monoclinic CrTaF<sub>8</sub> (space group No. 15) | r2SCAN+U | V/N 16.3 Å³/atom
tetragonal ordered CaBr<sub>0.5</sub>Cl<sub>1.5</sub> (space group No. 102) | r2SCAN+rVV10 | V/N 26.4 Å³/atom
rhombohedral CaY<sub>2</sub>HfO<sub>6</sub> (space group No. 146) | HSE06 | V/N 13.9 Å³/atom
tetragonal Na<sub>4</sub>BaO<sub>3</sub> (space group No. 119) | r2SCAN | V/N 16.9 Å³/atom
rhombohedral calcium monouranate | PBE | V/N 13.0 Å³/atom
monoclinic Y<sub>2</sub>TeSe<sub>2</sub> (space group No. 12) | HSE06 | V/N 31.0 Å³/atom
HgBr2 (space group Pnma) | r2SCAN+D4 | V/N 32.4 Å³/atom [experimental value: HgBr2 (Cmc21): volume 32.73 Å³/atom (diffraction)]
tetragonal CsRbSe (space group No. 76) | r2SCAN+rVV10 | V/N 43.8 Å³/atom